Simulation summary

| compound | space group | system | method | remark | result | measured |
|---|---|---|---|---|---|---|
| cubic rocksalt (B1) GaN with magnesium and germanium substituting 4.17% and 4.17% of the cations, respectively | - | stress-free, Ga44Mg2Ge2N48 SQS supercell, one configuration | r2SCAN | not checked against measurements | cell parameter a 4.221 Å | - |
| (Si, C)-codoped zb-AlN (Si on 8.33% of cation sites, C on 8.33% of anion sites) | - | stress-free, Al44Si4C4N44 SQS supercell, one configuration | PBEsol | not checked against measurements | cell parameter a 4.376 Å | - |
| Y/Ta-substituted BaZrO3 in the perovskite structure (1 Zr-site Y and 1 Zr-site Ta per 8 f.u.) | - | lowest-energy config. found, stress = 0, SG P4/m, pseudocubic a ≤ b ≤ c | PBEsol | not checked against measurements | lattice parameter along the a axis 4.172 Å; unit-cell dimension b 4.172 Å; c lattice parameter 4.205 Å; cell volume per formula unit 73.19 Å3; average bond angle at anions shared by neighboring octahedra 171.7 deg | - |
| Y-substituted ZnO in the rocksalt structure (cation-site occupancy: 8.33% Y, 4.17% compensating vacancies) | - | stress-free, Zn42Y4O48 SQS supercell, one configuration | PBEsol | not checked against measurements | cell parameter a 4.317 Å | - |
| CaAu2 | Imma | - | PBEsol | - | unit-cell edge length a 4.5742 Å; unit cell dimension b 6.985 Å; c lattice constant 8.1621 Å | a = 4.6, b = 7.085, c = 8.055 Å (diffraction, on the paper's own axes) |
| anatase TiO2 with 1 Ga for Ti and 1 Sb for Ti in 16 formula units | - | lowest arrangement found, stress-free, space group Pm, the ideal anatase cell's axes a ≤ b | LDA | not checked against measurements | lattice parameter along the a axis 3.746 Å; unit-cell dimension b 3.757 Å; c lattice parameter 9.527 Å; cell volume per formula unit 33.52 Å3; maximum deviation of the cell angles from 90° 0.1 deg | - |
| layered Ruddlesden-Popper perovskite Ba4Hf3O10 | - | (001)-oriented film under 0% biaxial strain, space group I4/mmm, axes of the ideal Ruddlesden-Popper cell with a ≤ b | PBEsol | not checked against measurements; its symmetry isn't settled | lattice parameter along the a axis 4.158 Å; unit-cell dimension b 4.158 Å; c lattice parameter 29.940 Å; cell volume per formula unit 258.77 Å3; average bond angle at anions shared by neighboring octahedra 179.2 deg | - |
| planar-constrained hexagonal h-AlN with 16.7% of the cations replaced by Ca and 16.7% by Zr | - | epitaxially strained to the (0001) plane of the wurtzite phase at +1% biaxial strain, single Al32Ca8Zr8N48 SQS | r2SCAN | not checked against measurements | cell parameter a 3.343 Å; c-axis lattice constant 4.640 Å | - |